DFT results

Q: What does GGA-PBEsol give for GaB3As3Sb (Pmm2)?
A: The lattice constant a is 3.589 Å, the lattice constant b is 3.597 Å and the lattice constant c is 10.38 Å.

Q: What does GGA-PBEsol give for ordered Hf0.5Ti0.5O2 (P2/c) (remark: doubtful)?
A: The volume is 12.7 Å³/atom.

Task: estimate the GGA-PBEsol result for Ni replacing Si (next to 6 Co, 1 Pt and 6 Si) in PtCo3Si4 (R3) (doped with 25% nickel).
Answer: lattice constant a 6.231 Å, lattice constant c 8.156 Å, mean distance from the doped site to its 13 nearest neighbours 2.586 Å and change in volume per atom -0.309 %

Task: estimate the r²SCAN result for a neutral In vacancy in InBaBO3F2 (P-62c) (vs. pure elements, 48 atoms/cell) (remark: doubtful: it includes the strain energy of another functional's geometry).
Answer: formation energy 8.67 eV

Task: estimate the r²SCAN result for the (10-10) face of C14 Co2Ta (P63/mmc) (4.1 Å thick layer).
Answer: mean distance to the nearest neighbour 2.383 Å, distance between the film's outermost nuclei 2.781 Å and shortest distance between two atoms 2.287 Å

Q: What does GGA-PBEsol give for the (110) surface of CoNiIn2 (P4/mmm) (4.4 Å film)?
A: The surface energy is 1.22 J/m2.

Task: estimate the GGA-PBEsol result for Se replacing N in a sheet of boron nitride (BN) (1 out of 16).
Answer: net spin moment of the cell 1 μB and largest spin moment on one atom 0.089 μB

Q: What does GGA-PBE give for the (010) surface of Cs2ZrPAs (Immm) (5.3 Å film)?
A: The mean distance to the nearest neighbour is 2.927 Å, the distance between the film's outermost nuclei is 4.540 Å and the shortest distance between two atoms is 2.467 Å.

Q: What does PW91 give for a neutral As vacancy (site 3 of 5) in ordered In0.5Ga0.5As0.875Sb0.125 (Amm2) (vs. pure elements, 32 atoms/cell) (remark: doubtful: it includes the strain energy of another functional's geometry)?
A: The formation energy is 2.19 eV.

Q: What does rev-vdW-DF2 give for a 2D slab of BiSbSe3 (R3m) (thickness of 2 layers)?
A: The computed band gap is 0.36 eV.

Q: What does GGA-PBEsol give for the (010) face of NbTiO4 (Cmmm) (6.8 Å thick layer)?
A: The density of states within about 0.2 eV of the Fermi level is 0.679 states/eV per atom.

Task: estimate the GGA-PBEsol result for a neutral O vacancy (site 4 of 6) in NbZrHf2O8 (Amm2) (24-site supercell).
Answer: mean outward shift of the defect site's first shell of neighbours -0.054 Å and largest shift of a host atom 0.376 Å

Q: What does PET-OMat-S (machine-learned potential) give for a neutral Zn vacancy in CdZnSe2 (R3m) (28-atom cell, from the pure elements)?
A: The formation energy is 3.20 eV.

Q: What does PBE+D3(BJ) give for Mg replacing Zn (12-fold site) in Zn13Sr (Fm-3c) (1 out of 26)?
A: The density of states within about 0.4 eV of the Fermi level is 0.158 states/eV per atom.

Q: What does DFT-LDA give for the (11-20) face of EuGe2-type strontium digermanide (6.2 Å thick layer)?
A: The computed band gap is 0.00 eV.

Q: What does GGA-PBE give for Pt3PdSc4Sb4 (P-43m)?
A: The hole mass (harmonic mean over directions) is 0.269 m_e.

Task: estimate the optB88-vdW result for fcc Y (Fm-3m).
Answer: volume 31.4 Å³/atom
Experimentally, Y (P63/mmc) has a volume of 33.79 Å³/atom (diffraction).

Q: What does GGA-PBEsol give for the (11-20) face of ordered Mg0.5Cd0.5S0.5Se0.5 (P3m1) (10.4 Å thick layer)?
A: The surface energy is 0.41 J/m2.

Task: estimate the PET-MAD-S 1.6 (machine-learned potential) result for Ti3CN2 (C2/m).
Answer: bulk modulus 255 GPa

Task: estimate the WC result for ordered Si0.75Ge0.25O2 (P3) (remark: doubtful: it includes the strain energy of another functional's geometry).
Answer: formation energy -2.46 eV/atom

Task: estimate the r²SCAN result for the (010) face of Ti2CN (C2/m) (6.0 Å thick layer).
Answer: work function 3.58 eV

Q: What does PET-MAD-S 1.6 (machine-learned potential) give for the (111) face of fluorite cadmium fluoride (15.8 Å thick layer)?
A: The surface energy is 0.51 J/m2.

Task: estimate the HSE06@PBE result for the (110) face of thortveitite-type indium disilicate (5.1 Å thick layer).
Answer: computed band gap 4.13 eV

Q: What does PBE0@PBE give for a 2D slab of tin monoxide (SnO) (Pmn21) (thickness 1 layer)?
A: The computed smallest direct gap is 4.304 eV.
Experimentally, bulk SnO (P4/nmm) has a smallest direct gap of 2.5 eV.

Task: estimate the r²SCAN result for a (111) surface slab of ZnLi (~14 Å thick, outermost Li replaced by Mg).
Answer: work function 3.07 eV

Task: estimate the AM05 result for a neutral Ti vacancy in HfZrTi2Si8 (C222) (36-atom cell, from the pure elements) (remark: doubtful: it includes the strain energy of another functional's geometry).
Answer: formation energy 4.58 eV

Task: estimate the MACE-MPA-0 (machine-learned potential) result for a 2D slab of alpha-Pb3SO6 (thickness 1 layer) (remark: doubtful: it includes the strain energy of another functional's geometry).
Answer: formation energy -1.44 eV/atom

Task: estimate the r2SCAN+rVV10 result for a sheet of CuSe (Pmmn) (1 layer).
Answer: density of states within about 0.2 eV of the Fermi level 0.370 states/eV per atom

Task: estimate the GGA-PBEsol result for a neutral Mo-on-Ta antisite (site 1 of 2) in ordered TaW0.5Mo0.5P2 (Cm) (24-site supercell).
Answer: density of states within about 0.4 eV of the Fermi level 0.429 states/eV per atom

Q: What does SevenNet-l3i5 (machine-learned potential) give for AlNbO4 (Cmc21)?
A: The highest zone-centre vibration of the computed cell is 922.7 cm⁻¹.

Q: What does DFT-LDA give for NbZr3O8 (Pmm2) (remark: doubtful)?
A: The density of states within about 0.4 eV of the Fermi level is 0.298 states/eV per atom.

Q: What does GGA-PBE give for the (11-20) face of zinc silicon nitride (ZnSiN2) (R3m) (6.2 Å thick layer)?
A: The mean distance to the nearest neighbour is 1.759 Å, the distance between the film's outermost nuclei is 5.323 Å and the shortest distance between two atoms is 1.646 Å.